HSE06 gives Ag2MgSe4Zr (I-4, #82) a computed direct band gap of 2.975 eV, a mh* (harmonic average over directions) of 1.106 m_e, a G_VRH of 10.57 GPa, a modulus of elasticity (Hill average) of 29.45 GPa, an elastic stiffness constant C11 of 55.30 GPa and an elastic stiffness constant C12 of 39.82 GPa.

r2SCAN predicts that Cu2HfK2S4 (C2/m, #12) has a ΔHf of -1.30 eV atom⁻¹.

PBEsol gives Au3Cu (P63/mmc) a computed electronic band gap of 0.00 eV. Experiment gives Au3Cu (ordered L1_2, Pm-3m) a band gap of 0 eV (metallic, no gap).

LDA predicts that C24H16 (P2_1, #4) (under 8 GPa pressure) has a computed electronic band gap of 0.21 eV. As measured, C24H16 (P21) has an optical gap of 2.21 eV (film, UV-vis absorption onset).

PET-OMat-S (machine-learned potential) predicts that BeS7Zn6 (R3m, #160) has a frequency of the lowest Γ-point optical mode (negative values denote imaginary frequencies) of 39.70 cm⁻¹.

MACE-MPA-0 (machine-learned potential) predicts that La2Pd3Sb4Zn (P-4m2, #115) has a volume of 23.5 A^3/atom.

RS-DDH gives NiO (R-3m, #166) (-0.75% uniaxial strain parallel to [1-100]) a largest local spin magnetic moment μ_spin of 1.581 Bohr magnetons. In the lab, unstrained NiO (R-3m) shows an ordered moment of 1.94 μB (for Ni, 2 K, neutron powder diffraction).

HSE06 gives Se3Y2 (P-3m1, #164) a computed electronic band gap of 1.83 eV.

WC gives wurtzite MgTe a mh* (harmonic average over directions) of 0.444 m_e.

HSE06@PBE predicts that a sheet of AgAs2BiSe6 has a computed electronic band gap of 1.58 eV.

rev-vdW-DF2 predicts that NbO2 (P-6m2) has a D(E) averaged from about 0.4 eV below to about 0.4 eV above EF of 0.613 states/eV per atom.

r2SCAN gives B8HfNb4Ta (C2/m, #12) (+0.75% biaxial strain parallel to (001)) a longest Ta–X distance (X = first-shell neighbor) of 2.511 Å and a (001) out-of-plane strain of -0.282 %.